DFT results

When tetragonal Pt₂Si is calculated with GGA-PBEsol, the single-crystal elastic constant C13 is 192.3 GPa, the single-crystal elastic constant C33 is 260.1 GPa, the single-crystal elastic constant C44 is 65.06 GPa, the VRH Poisson's ratio is 0.363, the polycrystalline longitudinal sound velocity is 4.623 km/s and the polycrystalline shear wave velocity is 2.142 km/s. We ran MACE-MPA-0 (machine-learned potential) on Rh6CoCuGa8 (space group I4/mmm) and found that its atomic volume is 13.7 Å³/atom. When trigonal Zr₃TiAs₄ (space group P3m1) is calculated with DFT-LDA (remark: doubtful: it includes the strain energy of another functional's geometry), the formation enthalpy is -1.20 eV/atom. When tetragonal HfScIr₂ (space group P4₂/mmc) (+1.2% strain applied along the [100] axis) is calculated with r²SCAN, the E_strained − E_unstrained is -6.521 meV atom⁻¹ and the applied uniaxial stress (σ > 0 for tension) is -2.007 GPa. We ran r²SCAN on monoclinic Ag₂SnSbSe₄ (space group P2/m) and found that its atomic volume is 23.4 Å³/atom. When monoclinic Si₇C (space group Pm) (at a pressure of 10 GPa) is calculated with Tersoff (force field), the atomic volume is 15.8 Å³/atom. When tetragonal V₈Ni (space group I4/mmm) is calculated with r²SCAN+rVV10, the atomic volume is 12.8 Å³/atom. When hexagonal B₂Br₃I₃ (space group P6̄) (at a pressure of 3 GPa) is calculated with DFT-LDA, the atomic volume is 26.9 Å³/atom. When Li2MgSnS4 (space group Pc) is calculated with HSE06@PBE, the calculated band gap is 3.61 eV. We ran GGA-PBEsol on MnAu6Ag2 (space group C2/m) (+2.4% biaxial strain in the (100) plane, other dimensions held) and found that its total magnetic moment per atom is 0.48 Bohr magnetons per atom. When tetragonal MnPd (space group P4/mmm) (at a pressure of 3 GPa) is calculated with GGA-PBEsol (remark: not the ground state), the unit-cell edge length a is 2.879 Å, the density is 9.465 g cm⁻³, the average nearest-neighbor distance is 2.657 Å, the shortest Mn nearest-neighbour distance is 2.657 Å and the relative change in volume ΔV/V0 is -1.823 %. In experiments on MnPd (P4/mmm) at ambient pressure, a = 2.877, c = 3.585 Å (diffraction). We ran r²SCAN on LaIrPdSb2 (space group P4/nmm) (-4.5% uniaxial strain along [001], other dimensions held) and found that its average nearest-neighbor distance is 2.743 Å, its shortest Ir nearest-neighbour distance is 2.539 Å and its longest center-to-vertex distance in the Ir coordination polyhedron is 2.586 Å. When C26H16Se2 (space group P21/c) is calculated with rVV10, the formation enthalpy is -0.03 eV/atom. We ran r²SCAN on rhombohedral MgGa₂HfO₆ (space group R3) (+3% [0001] uniaxial strain, lateral dimensions fixed) and found that its E_strained − E_unstrained is 8.117 meV atom⁻¹ and its applied uniaxial stress (σ > 0 for tension) is 8.282 GPa. When rhombohedral CuGaSi₂O₆ (space group R3) is calculated with DFT-LDA, the atomic volume is 8.7 Å³/atom. We ran HSE on orthorhombic Cu₂Ge (space group Pnma) (remark: doubtful: it includes the strain energy of another functional's geometry) and found that its energy per atom referenced to the Fm3̄m structure is -104.9 meV atom⁻¹. When tetragonal Pb₅Ge₃O₈ (space group I4mm) is calculated with r²SCAN, the directionally averaged hole effective mass (harmonic mean) is 1.536 m₀ and the median optical transition energy E_med is 5.219 eV. When tetragonal Sr₂LaRuO₆ (space group P4/mmm) (using the Sr₂ScRuO₆ cell parameters) is calculated with r²SCAN, the DOS within ~0.2 eV of EF is 0.653 states/eV per atom. We ran r²SCAN on LuC2 (space group C2/c) and found that its compression modulus is 110 GPa. We ran GGA-PBEsol on Nb4FeIr3 (space group I4/mmm) and found that its DOS within ~0.2 eV of EF is 1.013 states/eV per atom, its VRH shear modulus G is 84.21 GPa, its E_Hill is 228.5 GPa, its single-crystal elastic constant C11 is 314.1 GPa, its single-crystal elastic constant C12 is 240.5 GPa and its single-crystal elastic constant C13 is 223.1 GPa. We ran r²SCAN on TaNb2Ni2Al7 (space group Cm) and found that its shortest Ta nearest-neighbour distance is 2.703 Å and its longest center-to-vertex distance in the Ta coordination polyhedron is 2.882 Å. We ran AM05 on hexagonal V₄C₂SnGe (space group P6̄m2) (remark: doubtful: it includes the strain energy of another functional's geometry) and found that its formation enthalpy is -0.48 eV/atom. When monoclinic ZrPt₂Se₅Te (space group Cm) is calculated with BEEF-vdW (remark: doubtful), the CBM effective mass is 0.57 m₀. When trigonal HfNbPtS₆ (space group P3m1) (+2% [112̄0] uniaxial strain, lateral dimensions fixed) is calculated with HSE06+D3(BJ), the DOS within ~0.2 eV of EF is 0.184 states/eV per atom. When GaAl6P6Sb (space group R3m) is calculated with TASK, the calculated smallest valence-to-conduction band gap at the same k-point is 0.980 eV. When Ni5GaAs (space group P4/mmm) is calculated with HISS, the DOS within ~0.2 eV of EF is 0.098 states/eV per atom. When monoclinic Ga₄B₄As₆BiSb (space group Pm) is calculated with HSE, the calculated band gap is 0.72 eV. We ran r²SCAN on Al6C3N2 (space group R-3m) (+1% uniaxial strain along [1-100]) and found that its lattice constant c is 40.17 Å, its density is 3.038 g cm⁻³, its average nearest-neighbor distance is 1.900 Å, its shortest Al nearest-neighbour distance is 1.816 Å, its longest center-to-vertex distance in the Al coordination polyhedron is 2.018 Å and its average transverse strain is -0.247 %. When unstrained Al6C3N2 (R-3m) is measured, a = 3.248, c = 40.03 Å (diffraction) and the density is 3.04 g/cm³. We ran r²SCAN+rVV10 on rhombohedral BaCa₃Rh₆Cu₂ (space group R3m) and found that its atomic volume is 17.7 Å³/atom. When monoclinic Ag₂HgSiSeTe₃ (space group Cm) (Cm site ordering, fraction of unlike pairs = 67%) is calculated with HSE, the calculated band gap is 0.90 eV. When orthorhombic MgSr₂PdO₅ (space group Immm) is calculated with r²SCAN, the atomic volume is 14.1 Å³/atom. We ran HSE on trigonal TiMnCrO₆ (space group P312) (remark: not the ground state) and found that its total magnetic moment per atom is 0.56 Bohr magnetons per atom.